DFT results

Crystal & Symmetry & Case & Functional & Result & measured \\
\hline
cristobalite-type BPO$_4$ & I$\bar{4}$, #82 & +1% biaxial strain in the (100) plane & HSE06@PBE & calculated smallest direct gap 9.626 eV & - \\
ZnCdSe$_2$ & P$\bar{4}$m2, #115 & - & HSE06@PBE & calculated smallest direct gap 1.725 eV & ZnCdSe2 (alloy, F-43m): band gap 2.1 eV (experimental value quoted from Adachi's 2009 compilation) \\
zincblende InP & F$\bar{4}$3m, #216 & at 2 GPa & GW (G0W0 from PBE) & calculated smallest direct gap 1.460 eV & InP (F-43m) at ambient pressure: band gap 1.35 eV (300 K) \\
orthorhombic SiS2 & Ibam & -1.2% biaxial strain in the (100) plane & r2SCAN+rVV10 & calculated smallest direct gap 3.306 eV & - \\
Al$_2$InP$_2$N & P3m1, #156 & - & HSEsol & calculated smallest direct gap 0.703 eV & - \\
cubic Na3SbSe4 & I-43m & +1.5% biaxial strain in the (001) plane & PBE & calculated smallest direct gap 1.079 eV & - \\
zincblende AlAs & - & -2.4% uniaxial strain along [110] & GW (G0W0 from PBEsol) & calculated smallest direct gap 2.799 eV & unstrained AlAs (zincblende, F-43m): smallest direct gap 2.95 eV (300 K) \\
PtS & P4$_2$/mmc, #131 & - & LDA & calculated smallest direct gap 0.490 eV & optical gap 0.8 eV (tetragonal, B17, polycrystal) \\
zincblende AlP & F$\bar{4}$3m, #216 & +0.75% shear strain between [001] and [110] & HSE06 & calculated smallest direct gap 4.136 eV & unstrained AlP (zincblende, F-43m): smallest direct gap 3.62 eV (298 K) \\
GaSrGeH & P3m1, #156 & - & HSE06@PBE & calculated smallest direct gap 1.200 eV & - \\
NiScSb & F$\bar{4}$3m, #216 & on the lattice of LuNiSb & HSE06 & calculated smallest direct gap 1.476 eV; largest spin moment on one atom 0.000 μB & - \\
AlGaN$_2$ & R3m, #160 & -0.8% biaxial strain in the (0001) plane & rev-vdW-DF2 & calculated smallest direct gap 2.677 eV & - \\
Be$_2$CaAs$_2$ & P$\bar{3}$m1, #164 & - & HSE06@PBE & calculated smallest direct gap 2.275 eV & - \\
greenockite (CdS) & - & +1.5% biaxial strain in the (0001) plane & PBE0@PBE & calculated smallest direct gap 2.784 eV & unstrained CdS (P63mc): band gap 2.4 eV (295 K) \\
wurtzite SiC & - & -2.25% biaxial strain in the (10-10) plane, other dimensions held & PBE & calculated smallest direct gap 3.920 eV & unstrained SiC (3C, F-43m): smallest direct gap 6.0 eV (298 K) \\
AlBAs$_2$ & R3m, #160 & +0.8% biaxial strain in the (0001) plane & HSE06 & calculated smallest direct gap 1.259 eV & - \\
ZnBeS$_2$ & P$\bar{4}$m2, #115 & - & r2SCAN0 & calculated smallest direct gap 5.137 eV & - \\
GaB2N2P & I-4m2 & +3.6% biaxial strain in the (001) plane, other dimensions held & HSE03 & calculated smallest direct gap 1.708 eV & - \\
K$_2$S & Fm$\bar{3}$m, #225 & - & GW (G0W0 from PBE) & calculated smallest direct gap 4.261 eV & - \\
PtZrGe & F$\bar{4}$3m, #216 & +1% biaxial strain in the (111) plane & PBE0@PBE & calculated smallest direct gap 3.012 eV & - \\
PtRb$_2$Se$_2$ & Immm, #71 & on the lattice of Rb2PtS2 & HSE06@PBE & calculated smallest direct gap 2.776 eV & - \\
GaBAs$_2$ & P$\bar{4}$m2, #115 & +2% biaxial strain in the (001) plane, other dimensions held & LDA & calculated smallest direct gap 0.553 eV & - \\
Mg$_2$BaSb$_2$ & P$\bar{3}$m1, #164 & - & GW (G0W0 from PBE) & calculated smallest direct gap 2.205 eV & - \\
HgSrO$_2$ & R$\bar{3}$m, #166 & - & LDA & calculated smallest direct gap 2.983 eV & - \\
vacancy-ordered double perovskite Cs2SnCl6 & Fm-3m & - & HSE06@PBE & calculated smallest direct gap 4.029 eV & optical gap 4.89 eV (powder, diffuse reflectance) \\
SnGeSi$_4$ & I$\bar{4}$m2, #119 & - & GW (G0W0 from PBE) & calculated smallest direct gap 0.762 eV & - \\
famatinite-type AlGa$_3$As$_4$ & - & - & HSE06@PBE & calculated smallest direct gap 1.588 eV & Ga0.75Al0.25As (alloy, F-43m): band gap 1.81 eV (film, 300 K, direct, reflectivity) \\
wurtzite AlN & P6$_3$mc, #186 & +2% biaxial strain in the (0001) plane, other dimensions held & PBEsol & calculated smallest direct gap 3.624 eV & unstrained AlN (P63mc): band gap 6.0 eV (direct) \\
c-BN & - & -1% biaxial strain in the (001) plane & BLYP & calculated smallest direct gap 8.808 eV & BN (hexagonal (layered), P63/mmc): smallest direct gap 6.42 eV (film, 300 K, photocurrent excitation spectroscopy) \\
Li$_2$CN$_2$ & I4/mmm, #139 & -3% biaxial strain in the (001) plane & HSE06 & calculated smallest direct gap 5.041 eV & - \\
AlScY$_2$N$_4$ & R$\bar{3}$m, #166 & - & PBEsol & calculated smallest direct gap 1.179 eV & - \\
AlBP$_2$ & P$\bar{4}$m2, #115 & - & PBEsol & calculated smallest direct gap 0.588 eV & - \\